Simulation summary

Within r²SCAN, Be3ZnTe4 [P-43m, no. 215] is found to have a longitudinal speed of sound in a polycrystal of 4.532 km/s, a transverse speed of sound in a polycrystal of 2.665 km/s and an elastic Debye temperature of 304.9 K.

Hf4Zr2AlAs2 [Amm2] was studied in GGA-PBEsol, where its longitudinal speed of sound in a polycrystal equals 4.690 km/s, its transverse speed of sound in a polycrystal equals 2.596 km/s and its elastic Debye temperature equals 321.0 K.

ScZrPtPd [F-43m, no. 216] was studied in PET-OMAD-S (machine-learned potential), where its longitudinal speed of sound in a polycrystal equals 4.170 km/s, its transverse speed of sound in a polycrystal equals 1.583 km/s and its elastic Debye temperature equals 204.9 K.

Within GGA-PBEsol, WTi2VO8 [Cmmm] (remark: not the ground state) is found to have a longitudinal speed of sound in a polycrystal of 7.741 km/s, a transverse speed of sound in a polycrystal of 4.135 km/s and an elastic Debye temperature of 628.1 K.

SrY2O4 [Fd-3m, no. 227] was studied in HSE, where its longitudinal speed of sound in a polycrystal equals 6.105 km/s, its transverse speed of sound in a polycrystal equals 3.050 km/s and its elastic Debye temperature equals 399.2 K. As measured, SrY2O4 (Pnma) has a longitudinal speed of sound of 6.175 km/s (polycrystal, 99% dense, ultrasonic pulse-echo), a transverse speed of sound of 3.479 km/s (polycrystal, 99% dense, ultrasonic pulse-echo) and a Debye temperature of 471 K (polycrystal, from elastic constants, from room-temperature sound velocities, ultrasonic pulse-echo).

PbSiO3 [Pm-3m] was studied in GGA-PBEsol, where its longitudinal speed of sound in a polycrystal equals 6.527 km/s, its transverse speed of sound in a polycrystal equals 3.753 km/s and its elastic Debye temperature equals 572.8 K.

Fe3CoNi6 [P2_1/m, no. 11] was studied in GGA-PBEsol, where its longitudinal speed of sound in a polycrystal equals 6.283 km/s, its transverse speed of sound in a polycrystal equals 3.362 km/s and its elastic Debye temperature equals 508.7 K.

HfNbMnCo [F-43m, no. 216] was studied in SevenNet-0 (machine-learned potential), where its longitudinal speed of sound in a polycrystal equals 4.519 km/s, its transverse speed of sound in a polycrystal equals 1.402 km/s and its elastic Debye temperature equals 193.2 K.

Ca4FeNi2C5 [C2/m, no. 12] was studied in GGA-PBEsol (remark: not the ground state), where its longitudinal speed of sound in a polycrystal equals 6.035 km/s, its transverse speed of sound in a polycrystal equals 3.119 km/s and its elastic Debye temperature equals 418.8 K.

Within vdW-DF, RbAgAu2Se2 [C2/m] (remark: doubtful: it relaxed to a cell whose proportions differ from the given one's by over 8%) is found to have a longitudinal speed of sound in a polycrystal of 2.103 km/s, a transverse speed of sound in a polycrystal of 1.149 km/s and an elastic Debye temperature of 121.3 K.

Fe9Ge [C2/m, no. 12] was studied in GGA-PBEsol, where its longitudinal speed of sound in a polycrystal equals 5.979 km/s, its transverse speed of sound in a polycrystal equals 3.246 km/s and its elastic Debye temperature equals 483.6 K.

CdHgZn2S4 [I-4] was studied in GGA-PBEsol, where its longitudinal speed of sound in a polycrystal equals 4.343 km/s, its transverse speed of sound in a polycrystal equals 2.124 km/s and its elastic Debye temperature equals 253.7 K.